Calculated properties

We ran SevenNet-l3i5 (machine-learned potential) on the (110) surface plane of B3 zinc monoxide (11.5 Å slab) and found that its surface energy is 0.89 J/m².
When D019 yttrium trialuminide is calculated with SevenNet-l3i5 (machine-learned potential), the formation energy is -0.46 eV per atom. Measurements on it find a formation enthalpy of -186 kJ/mol, or -0.481 eV per atom (give or take 0.019, at 298 K, by high-temperature Calvet calorimetry).